DFT results

MgO [Fm-3m], +2.4% biaxial strain in the (001) plane by GGA-PBEsol (remark: without LO-TO splitting) -> highest optical phonon frequency at Γ 438 cm⁻¹; vs lab value: unstrained MgO (rocksalt, Fm-3m): highest zone-centre phonon 396 cm⁻¹ (single crystal, 300 K, infrared spectroscopic ellipsometry)